Simulation summary

Within r²SCAN, LaYPd2O5 in Pm, #6 is found to have a calculated band gap E_g of 1.51 eV.
Within HSE06, Ti2AgCu in P4mm (on the lattice of Hf2AgCu) is found to have a calculated band gap E_g of 0.00 eV.
SnO in Pca21, #29 was studied in HSE06, where its calculated band gap E_g equals 2.26 eV. As measured, SnO (P4/nmm) has a band gap of 0.7 eV (indirect, approximate).
Within PBEsol, Cd2GeSiAs4 in I-4, #82 (at 3 gigapascals) is found to have a V/N of 23.3 Å³ per atom.
MnGa4 in Im-3m, #229 was studied in rVV10, where its electronic density of states near the Fermi level (within about 0.4 eV) equals 0.413 states/eV per atom and its highest spin moment of any atom equals 1.089 μ_B. In the lab, MnGa4 (Im-3m) shows an ordered moment of 0.8 μB (for Mn, at 1.5 K, by neutron powder diffraction, on a polycrystal).
Ga4P3N in Pm-3m, #221 was studied in RPA@r2SCAN (remark: doubtful: the cell and its end members may not have kept one structure), where its GaN–GaP mixing energy (Fm-3m endmembers as reference) equals 268.0 meV/atom.
Within rVV10, LiMn3S4F2 in P-3m1, #164 (-2% axial strain in the [11-20] direction) is found to have a lowest Γ-point phonon frequency excluding acoustic modes (imaginary reported as negative) of 28.47 cm^-1.
Within r²SCAN, RhAl3S6 in R-3, #148 is found to have a lattice constant a of 6.008 Å, a lattice parameter c of 16.82 Å, a volumetric mass density of 3.565 g/cm3, an average nearest-neighbor distance ⟨d_NN⟩ of 2.382 Å and an average distance from Al to its 6 nearest neighbors of 2.409 Å.
Within r²SCAN, Cd3PCl3 in Pm is found to have an enthalpy of formation of -0.91 eV per atom.
Within PBEsol, MoGe in P4/nmm, #129 is found to have an electronic density of states near the Fermi level (within about 0.2 eV) of 0.292 states/eV per atom, a ⟨v_F⟩ of 4.690 10⁵ m/s, a shear modulus (VRH average) of 130.0 GPa, an E_Hill of 321.1 GPa, an elastic stiffness constant C11 of 322.1 GPa and an elastic stiffness constant C12 of 154.7 GPa.
Within PBEsol, CaY2S3O in Cm, #8 is found to have a m_e* of 0.97 m0.
Within PET-OMat-S (machine-learned potential), Cd6S3Se2Te in P-4m2, #115 is found to have a shear modulus (VRH average) of 15.04 GPa, an E_Hill of 40.70 GPa, an elastic stiffness constant C11 of 72.66 GPa, an elastic stiffness constant C12 of 26.46 GPa, an elastic stiffness constant C13 of 40.22 GPa and an elastic stiffness constant C33 of 57.70 GPa.
Within PET-OMat-S (machine-learned potential), ordered Zr0.5Ti0.5 in P-3m1, #164 ((2,2) superlattice) is found to have a V/N of 20.4 Å³ per atom.
Within PET-MAD-S 1.6 (machine-learned potential), VAu3 in P4/mmm (remark: not the ground state) is found to have an elastic stiffness constant C44 of 32.08 GPa, a Poisson's ratio (Hill) of 0.386, a speed of sound (longitudinal, polycrystalline) of 3.349 km s⁻¹, a shear sound speed (polycrystalline) of 1.445 km s⁻¹ and a Debye temperature from elastic constants of 190.5 K.
Within PBEsol, ordered CaSe0.8Te0.2 in I4/m, #87 (-3% equibiaxial strain in (001), other strain components zero) (remark: without LO-TO splitting) is found to have a highest phonon wavenumber at q = 0 (without LO–TO splitting) of 244 cm^-1.
Within PBEsol, Ti3Ru2CoAl3 in P-62m, #189 is found to have a bulk modulus of 173 GPa.